Calculated properties

compound & space group & system & functional & remark & result & measured \\
\hline
tetragonal Pd7GaAs2 & I4/mmm & Si substitutional on Ga, 1 in 5 & SevenNet-0 (machine-learned potential) & - & substitution energy E_sub 0.4 eV & - \\
orthorhombic BaCu4Se3 & Cmcm & neutral Se vacancy (3-fold site), 32-atom cell & r2SCAN & - & average outward displacement of the defect's nearest neighbors -0.160 Å; largest host-atom relaxation distance 0.284 Å & - \\
anatase TiO2 & I41/amd & (101) surface, 7.0 Å film & r2SCAN & - & calculated VBM–CBM gap 3.2 eV & bulk TiO2 (anatase, I41/amd): band gap = 3.2 eV \\
orthorhombic Al2MnWO8 & Cmmm & neutral O vacancy (next to 1 Al, 1 Mn and 1 W), 48-atom cell, from the pure elements & PBEsol & - & defect formation energy 3.1 eV & - \\
tetragonal ordered InP0.5Sb0.5 & I-42d & (110) slab, 8.8 Å film & r2SCAN+D3(BJ) & - & ionization potential 5.1 eV & - \\
tetragonal Pt9Sn2Bi & P4/mmm & neutral Sn antisite on the Pt site (site 3 of 4), 24-atom cell, from the pure elements & PBEsol & - & defect formation energy 1.8 eV & - \\
cubic V2MoMn & F-43m & (110) slab, 10.4 Å film & r2SCAN & - & surface energy γ 3.1 J/m² & - \\
tetragonal ZrCd & P4/nmm & neutral Cd vacancy, 36-atom cell & HSE06 & - & average DOS within approximately ±0.4 eV of the Fermi level 0.591 states/eV per atom & - \\
tetragonal CoAgAl & I4mm & - & PBEsol & - & bulk modulus 148 GPa & - \\
tetragonal ordered Mg0.2Zn0.8Rh & P4/mmm & (110) slab, 4.2 Å film & PBEsol & - & surface energy γ 1.9 J/m² & - \\
Cd2HgTe3 & Pmn21 & (100) surface, 9.2 Å film & mBEEF & doubtful: it includes the strain energy of another functional's geometry & surface energy γ 0.2 J/m² & - \\
BaZn2InSn & - & (100)-oriented slab, about 9 Å thick (on the ordered crystal's own axes) & HSE06 & - & work function 3.5 eV & - \\